Calculated properties

* BaReSbBi (I4/mmm): MACE-MPA-0 (machine-learned potential) (remark: without LO-TO splitting) highest optical phonon frequency at Γ 136 cm-1
* Sr2TiNbO6 (P4/mmm), +1.6% uniaxial strain along [110]: DFT (r2SCAN) strain averaged over the two transverse directions -0.431 %
* WCoCuAl (Pmm2): DFT-LDA ΔE<sub>f</sub> 0.01 eV per atom
* ordered Hf<sub>0.25</sub>Ti<sub>0.75</sub>Si (P2<sub>1</sub>/m), under biaxial strain of +3% in the (001) plane: DFT (PBE) volume 16.3 Å³/atom
* ordered Ge<sub>0.75</sub>Si<sub>0.25</sub> (P-4m2), under biaxial strain of -2% in the (100) plane: DFT (r2SCAN) (remark: without LO-TO splitting) highest optical phonon frequency at Γ 417 cm-1
* MnCo (Pm-3m), under biaxial strain of -1.5% in the (111) plane: DFT-LDA net magnetic moment μ 1.94 μ_B/atom
* zincblende SiC: PBE+D3(BJ) calculated bandgap 1.35 eV [expt.: band gap 2.36 eV (3C, 300 K)]
* Zn2NiO3 (P-3m1): r2SCAN+rVV10 net magnetic moment μ 0.00 μ_B/atom
* Mo<sub>2</sub>CoS<sub>4</sub> (C2/m), under biaxial strain of +1% in the (001) plane: DFT (PBEsol) distance from S to its farthest first-shell neighbor 2.555 Å, relative change in the (001) interplanar spacing -0.754 %
* Zn<sub>3</sub>Si<sub>2</sub>GeN<sub>6</sub> (P31m), +1.6% [11-20] uniaxial strain: DFT (PBE) calculated bandgap 0.00 eV
* wurtzite MgO, under biaxial strain of +2% in the (10-10) plane: rigid-ion Morse (force field) volume 12.2 Å³/atom [expt.: unstrained MgO (Fm-3m): volume 9.35 Å³/atom (300 K, diffraction)]
* β-Sn3N4 (P63/m), -1% biaxial strain in the (0001) plane: DFT (r2SCAN) calculated bandgap 0.63 eV [expt.: unstrained Sn3N4 (γ, spinel, Fd-3m): band gap 1.55 eV]